## cubic PbVO3 (Pm-3m)
r2SCAN meta-GGA results
volume: 11.7 Å³ per atom
measured: PbVO3 (P4mm): volume = 13.53 Å³/atom (300 K, diffraction)

## WTe2 (tungsten ditelluride), 2D sheet, uniaxial ΔL/L_0 = -1.6% along the in-plane direction orthogonal to a shortest lattice vector
DFT (PBEsol) results
ionization energy: 4.74 eV

## CoRu2Ta (P4/mmm)
MACE-MPA-0 (machine-learned potential) results
elastic constant C44: 152.8 GPa
Poisson's ratio (Hill average): 0.316
longitudinal speed of sound in a polycrystal: 5.678 km/s
transverse speed of sound in a polycrystal: 2.944 km/s
elastic Debye temperature: 406.8 K

## Cr2Ta4B (Fd-3m)
DFT (PBE) results
volume: 15.0 Å³ per atom

## ordered CuSe0.5Te0.5, 2D sheet
optB88-vdW results
remark: doubtful
work function: 5.91 eV

## InSe, sheet
r2SCAN meta-GGA results
theoretical band gap: 1.95 eV

## PbSn4GeS6 (C2/m)
DFT-LDA results
formation energy: -0.50 eV per atom

## Al2LaGe2 (P-3m1), (0001) plane strained biaxially by +0.75%
PBE+SOC results
density of states within about 0.2 eV of the Fermi level: 0.363 states/eV per atom

## TiN (titanium nitride) (Fm-3m), at the lattice parameters of InN
DFT (PBEsol) results
bulk modulus: 53 GPa
measured: unstrained TiN (cubic, Fm-3m): bulk modulus = 325 GPa

## Na4SeSO8 (F222), -2.4% uniaxial strain along [100]
r2SCAN+D3(BJ) results
remark: doubtful
hole mass (harmonic mean over directions): 4.443 m_e

## B3 beryllium selenide
HSE06 hybrid DFT results
theoretical smallest direct gap: 5.349 eV
measured: smallest direct gap = 5.5 eV (zincblende, direct gap at zone centre)

## ordered Cd0.5Zn0.5Te (Pmn21), (001) plane strained biaxially by +2%, remaining dimensions unchanged
DFT (PBE) results
energy relative to the unstrained cell: 6.563 meV/atom
mean in-plane stress, positive in tension: 1.679 GPa